formula & symmetry & system & functional & remark & result & expt. \\
\hline
manganese disulfide & Pnnm & (001)-plane biaxial strain: +4.5% & DFT-PBE & - & maximum local spin moment 1.629 μ_B; strain energy per atom 43.91 meV atom⁻¹; average in-plane stress (tensile positive) 9.560 GPa & unstrained MnS2 (pyrite, Pa-3): ordered moment = 5 μB (for Mn) \\
cubic perovskite rubidium magnesium fluoride & Pm-3m & - & DFT-PBE & - & average volume per atom 14.1 A^3/atom & - \\
Pb3S2Se & I4/mmm & - & PET-OMat-S (machine-learned potential) & - & E_form -0.55 eV per atom & - \\
ZrTiSn2S8 & - & sheet & hybrid DFT (HSE06) & - & IP 7.10 eV & - \\
SnSi5C6 & Cm & - & GFN1-xTB (tight binding) & - & longitudinal sound speed in the polycrystalline material 9.459 km/s; polycrystalline transverse sound velocity 5.492 km/s; θ_D from elastic constants 801.7 K & - \\
SrFe2P4O14 & P-1 & spins ferromagnetic & SCAN & - & maximum local spin moment 4.228 μ_B & - \\
Si2HfCN2 & P3m1 & - & DFT-PBE & - & density 6.781 g/cm³; nearest-neighbor distance averaged over all atoms 2.006 Å; unit-cell parameter a 2.974 Å; lattice parameter c 17.57 Å; mean Si-site bond distance (CN = 6) 2.166 Å & - \\
LaCrGe3 & P63/mmc & spins alternating (0001) planes & DFT-PBE & - & unit-cell parameter a 6.217 Å; lattice parameter c 5.814 Å; density 6.975 g/cm³; nearest-neighbor distance averaged over all atoms 2.647 Å & LaCrGe3 (hexagonal perovskite, P63/mmc): a = 6.169, c = 5.752 Å (5 K, neutron powder diffraction) \\
corundum-type gallium oxide & - & - & HSE06@PBE & - & computed bandgap energy 4.38 eV & band gap = 5.1 eV (α, corundum) \\
Ge5SiN8 & F-43m & +0.5% uniaxial strain along [001] & DFT (LDA) & - & conduction-band effective mass 0.37 mₑ & - \\
TiWMoAl & F-43m & - & SevenNet-l3i5 (machine-learned potential) & without LO-TO splitting & highest-frequency Γ mode without LO–TO splitting 315 cm⁻¹ & - \\
LuMn4Al8 & I4/mmm & - & revPBE & - & average volume per atom 14.6 A^3/atom & - \\
LiNa2H6 & P-62m & - & PET-OMat-S (machine-learned potential) & without LO-TO splitting & highest-frequency Γ mode without LO–TO splitting 1944 cm⁻¹ & - \\
HfSi5C6 & P3m1 & - & GFN1-xTB (tight binding) & without LO-TO splitting & highest-frequency Γ mode without LO–TO splitting 859 cm⁻¹ & - \\
MoSnS4 & C2/m & - & DFT-PBE & doubtful: it includes the strain energy of another functional's geometry & E_form -0.40 eV per atom & - \\
zirconium silicon telluride & P4/nmm & - & r2SCAN+rVV10 & doubtful: it relaxed to a cell whose proportions differ from the given one's by over 8%; without LO-TO splitting & highest-frequency Γ mode without LO–TO splitting 338 cm⁻¹ & - \\